LiAsSe2 (P21/c) / DFT-r2SCAN / volume per atom 27.5 Å³ per atom; vs observed: LiAsSe2 (Cc): volume 21.74 Å³/atom (100 K, diffraction)
Rb2HgF4 (I4/mmm) / DFT-HSE06 / volume per atom 21.1 Å³ per atom
BaTa2Se3S (Cmm2) / r²SCAN+rVV10 / volume per atom 24.0 Å³ per atom
vanadia (Fdd2) / DFT-r2SCAN / volume per atom 19.4 Å³ per atom; vs observed: V2O5 (Pmmn): volume 12.91 Å³/atom (diffraction)
Rb5Cd2Tl11 (Amm2) / DFT-r2SCAN / volume per atom 36.8 Å³ per atom
Tl2Mn(PO4)2(OH)2 (P2_1/c) / r²SCAN+U / volume per atom 12.1 Å³ per atom
LaIrC (P2_13) / DFT-PBE / volume per atom 17.0 Å³ per atom
BaSc2OF6 (Pm) / DFT-r2SCAN / volume per atom 14.1 Å³ per atom
Li2CdSiO4 (Pmn2_1) / DFT-PBE / volume per atom 11.4 Å³ per atom; vs observed: Li2CdSiO4 (Pnma): volume 11.11 Å³/atom (diffraction)
Na2Ga2Al2O7 (P1), spin-restricted / r²SCAN+U / volume per atom 10.9 Å³ per atom
dolomite CaMg(CO3)2 (R-3) / DFT-r2SCAN / volume per atom 10.6 Å³ per atom; vs observed: volume 10.69 Å³/atom (diffraction)
cubic K2TeCl6 (Fm-3m) / r²SCAN+rVV10 / volume per atom 28.1 Å³ per atom; vs observed: volume 28.96 Å³/atom (diffraction)
Sc2Cu3Si (P6_3/mmc) / DFT-r2SCAN / volume per atom 14.7 Å³ per atom
MgV2Te3 (Cmc2_1) / r²SCAN+rVV10 / volume per atom 23.8 Å³ per atom
CdNiF4 (P2_1/c) / r²SCAN+U / volume per atom 12.9 Å³ per atom
zinc cyanamide (I-42d) / r²SCAN+rVV10 / volume per atom 12.8 Å³ per atom; vs observed: volume 13.16 Å³/atom (293 K, diffraction)